{"compound": "alpha-PbO2-type germanium dioxide", "system": "magnesium incorporated on the germanium sublattice, 1 out of 8", "method": "r2SCAN", "cell parameter a [angstrom]": 4.308, "b-axis lattice constant [angstrom]": 5.421, "unit-cell edge length c [angstrom]": 4.828, "average nearest-neighbor distance at the 6-coordinate dopant site [angstrom]": 2.021, "volume change per atom [%]": 2.926}
{"compound": "ScTi3Co8", "space_group": "R3m, No. 160", "method": "PBEsol", "V/N [Å3/atom]": 12.0}
{"compound": "MgCe2Cu2", "space_group": "P4/mbm, No. 127", "system": "(100) face, t_film = 3.9 Å", "method": "PBEsol", "remark": "doubtful", "density of electronic states g(E) within roughly 0.2 eV on either side of the Fermi level [states/eV per atom]": 3.731}
{"compound": "KZn2BO3Br2", "space_group": "R32", "method": "optB88-vdW", "calculated maximum bandgap in the neighbourhood of the Fermi energy [eV]": 3.642, "calculated energy gap between occupied and unoccupied states [eV]": 3.642, "expt.": "optical gap = 5.93 eV (UV absorption)"}